Calculated properties

| compound | symmetry | system | functional | remark | result | experiment |
|---|---|---|---|---|---|---|
| zincblende SiGe | No. 216 | +3.6% shear deformation between [001] and [110] | r2SCANh | - | calculated smallest direct gap 2.363 eV; energy relative to the unstrained cell 6.768 meV/atom; shear stress 2.859 GPa | - |
| sodium tantalum oxide (NaTaO<sub>3</sub>) | No. 148 | - | DSH | - | calculated band gap 8.09 eV | NaTaO3 (orthorhombic, Pnma): band gap 4.1 eV (direct) |
| ruthenium copper bismuth oxide (RuCuBi<sub>2</sub>O<sub>6</sub>) | No. 146 | - | SevenNet-l3i5 (machine-learned potential) | not the ground state | bulk modulus 40 GPa | - |
| palladium tin telluride (PdSnTe<sub>4</sub>) | No. 12 | - | r2SCAN+D3(BJ) | - | energy of formation -0.24 eV per atom | - |
| GaNH<sub>2</sub> | No. 160 | - | PBEsol on HSE06 bands + SOC | - | electron mobility at 300 K (along c) 125.2 cm²/(V s) | - |
| Sn3O2I2 | C2/m | - | r2SCAN+rVV10 | - | lowest optical phonon at the zone centre (negative if imaginary) -174.0 cm⁻¹ | - |
| LaOBr | No. 129 | - | r²SCAN | - | volume 21.9 Å³ per atom | volume 21.07 Å³/atom (diffraction) |
| Cu2 La1 O4 Sc1 | No. 164 | in the unit cell of YScCu2O4 | PBEsol | - | mean electronic relative permittivity 6.000; long-wavelength refractive index (mean over directions) 2.449; birefringence (extraordinary less ordinary index) -0.108 | - |
| Hg<sub>2</sub>Mg<sub>3</sub>SSe<sub>4</sub> | No. 160 | - | HISS | - | mean electron mass 0.14 electron masses | - |
| NiAs-type FeTe | - | - | r²SCAN | doubtful | lowest optical phonon at the zone centre (negative if imaginary) 106.6 cm⁻¹ | - |
| Tl2ThSnS4 | P2/m | - | PBEsol | doubtful | mean electronic relative permittivity 10.24; long-wavelength refractive index (mean over directions) 3.200 | - |
| MgCdPbZnSe4 | I-4 | +2% uniaxial strain along [110], other dimensions held | vdW-DF2 | - | calculated smallest direct gap 1.730 eV | - |
| SnGeS4 | Pc | - | HSE06 | - | calculated band gap 3.13 eV | - |
| B2 AlNi | No. 221 | +2% uniaxial deformation along [110], cell otherwise fixed | EAM (force field) | without LO-TO splitting | top optical phonon 325 cm⁻¹ | - |
| D022 TaNi3 | I4/mmm | - | N12 | - | density of states within about 0.2 eV of the Fermi level 0.358 states/eV per atom; mean Fermi velocity 4.604 10⁵ m/s | - |
| Ge13C | I-4m2 | - | PBEsol | without LO-TO splitting | top optical phonon 444 cm⁻¹ | - |